First-principles data

Q: What does r²SCAN give for LiZr2S4 (space group C2/m) (-1.2% biaxial strain in the (100) plane)?
A: The lattice constant a is 14.07 Å, the lattice constant b is 3.579 Å, the lattice constant c is 6.213 Å, the density is 3.744 g/cm³, the mean distance to the nearest neighbour is 2.563 Å and the shortest distance from S to its first shell of neighbours is 2.550 Å.

Q: What does MACE-MPA-0 (machine-learned potential) give for BaPd2P2 (space group #139) (started as C2/m)?
A: The volume is 20 Å³ per atom.

Task: estimate the PET-OMat-S (machine-learned potential) result for cubic perovskite barium titanium oxide.
Answer: volume 13 Å³ per atom
Experiment gives BaTiO3 (Pm-3m) a volume of 13.61 Å³/atom (diffraction).

Q: What does MACE-MPA-0+D3(BJ) (machine-learned potential) give for ZrSiTe (zirconium silicon telluride) (space group #129)?
A: The bulk modulus is 106 GPa.
Experiment gives ZrSiTe (P4/nmm) a bulk modulus of 40.9 GPa (single crystal, high-pressure single-crystal X-ray diffraction).

Task: estimate the GGA-PBEsol result for Hf2Au (space group #139) (-2.25% uniaxial strain along [100]).
Answer: density of states within about 0.2 eV of the Fermi level 0.356 states/eV per atom, mean Fermi velocity 5.153 10⁵ m/s, energy relative to the unstrained cell 4.479 meV/atom and uniaxial stress, positive in tension -3.399 GPa

Task: estimate the GGA-PBEsol result for Rb2CaHfSe4 (space group #12).
Answer: lattice constant a 15.78 Å, lattice constant b 4.042 Å, lattice constant c 7.214 Å, density 5.169 g/cm³, mean distance to the nearest neighbour 2.873 Å and β of the conventional cell 99.93 °

Task: estimate the LDA result for NiAgAl3 (space group #156).
Answer: volume 15 Å³ per atom

Q: What does GGA-PBE give for LaTiAl2O6 (space group #123)?
A: The density is 5.443 g/cm³, the mean distance to the nearest neighbour is 1.989 Å, the lattice constant a is 3.735 Å, the lattice constant c is 7.364 Å and the mean distance from the Ti site to its 12 nearest neighbours is 2.583 Å.

Q: What does GGA-PBEsol give for BaPtCd (space group #187) (remark: doubtful)?
A: The lattice constant c is 4.397 Å.

Task: estimate the GGA-PBEsol result for SrSc2HfO6 (space group #44).
Answer: formation energy -3.4 eV per atom

Task: estimate the LDA result for ZrMo2N3 (space group P6322).
Answer: formation energy -1.2 eV per atom

Task: estimate the MACE-MPA-0 (machine-learned potential) result for Sn2Cd4Se3Te3 (space group Cm).
Answer: volume 28 Å³ per atom

Task: estimate the GGA-PBEsol result for PbSi5C6 (space group #157).
Answer: static dielectric constant 12

Task: estimate the GGA-PBE result for Ba2CuTlO5 (space group P4/mmm) (+3% biaxial strain in the (001) plane).
Answer: strain normal to the (001) plane -3.016 %

Q: What does LDA give for TiBiFe2O6 (space group #146) (remark: not the ground state)?
A: The magnetic moment is 0.9 μB per atom.

Task: estimate the PBE+D3(BJ) result for AgAlOSe (space group #25).
Answer: lattice constant a 2.920 Å, lattice constant b 5.167 Å, lattice constant c 6.310 Å, density 4.008 g/cm³ and mean distance to the nearest neighbour 2.167 Å